Calculated properties

| Formula | Space group | System | Method | Volume per atom [Å3/atom] | lab value |
|---|---|---|---|---|---|
| scandium nitride | P6_3/mmc | without spin polarization | r²SCAN+rVV10 | 11.4 | ScN (Fm-3m): volume = 10.94 Å³/atom (diffraction) |
| Na4ZnWN4 | I222 | - | HSE06 | 14.4 | - |
| KTa2S4 | Pmmn | - | r²SCAN | 22.5 | - |
| GeMo2O8 | Pnnm | - | HSE06 | 16.1 | - |
| NbTe2Br2 | C2/m | - | r²SCAN+D4 | 29.9 | - |
| ordered BeSe0.375S0.625 | Cm | - | HSE06 | 15.3 | - |
| BaLaHOF2 | P4/nmm | - | r²SCAN+rVV10 | 17.6 | - |
| chromium monoboride | Pnma | - | r²SCAN | 8.4 | CrB (Cmcm): volume = 8.50 Å³/atom (diffraction) |